Within optB88-vdW, SnGe₃S₂Se₂ in Pm ((001) plane strained biaxially by +2.4%) is found to have an atomic volume of 25.7 Å³/atom.
HfTiCSi in Pmn2₁ ((001) plane strained biaxially by -1.2%) was studied in DFT (PBEsol), where its atomic volume equals 13.2 Å³/atom.
Within DFT (PBEsol), orthorhombic PtSi in Pnma (+2% biaxial strain in the (001) plane) is found to have an atomic volume of 15.2 Å³/atom. In the lab, unstrained PtSi (Pnma) shows a volume of 14.79 Å³/atom (diffraction).
Ru₂CoNiSi₈ in Cm (-2% [001] uniaxial strain) was studied in DFT (PBEsol), where its atomic volume equals 13.4 Å³/atom.
WAs in P6₃mc was studied in PET-OMat-S (machine-learned potential), where its atomic volume equals 17.7 Å³/atom.
Within GFN1-xTB (tight binding), copper in Fm-3m is found to have an atomic volume of 14.0 Å³/atom. As measured, it has a volume of 11.60 Å³/atom (diffraction).
Within DFT (PBEsol), BaSrHf₂O₆ in P4/mmm is found to have an atomic volume of 14.0 Å³/atom.
tetragonal germanium(IV) sulfide in I-42d was studied in PBE+D3(BJ), where its atomic volume equals 23.0 Å³/atom. Measurements on it find a volume of 22.88 Å³/atom (diffraction).
TiAs in Fm-3m (-3% biaxial strain in the (001) plane) was studied in WC, where its atomic volume equals 15.9 Å³/atom.
Ga₃AlAs₄ in P3m1 was studied in DFT (PBEsol), where its atomic volume equals 22.8 Å³/atom.
Within DFT (PBE), body-centered cubic tantalum metal is found to have an atomic volume of 18.3 Å³/atom. As measured, it has a volume of 18.01 Å³/atom (diffraction).
Within MACE-MPA-0 (machine-learned potential), IrPtGe₂ in Pmc2₁ ((010) plane strained biaxially by -3.6%) is found to have an atomic volume of 15.9 Å³/atom.
Sc2AlP3 in P-6m2 (at 10 GPa) was studied in PET-OMAD-S (machine-learned potential), where its atomic volume equals 16.3 Å³/atom.
CuSbPCl in P3m1 was studied in DFT-LDA, where its atomic volume equals 19.7 Å³/atom.
Within rVV10, GeScGa₃Te₇ in P3m1 is found to have an atomic volume of 29.1 Å³/atom.
TiW₄ in Fmmm was studied in DFT (PBE), where its atomic volume equals 16.3 Å³/atom.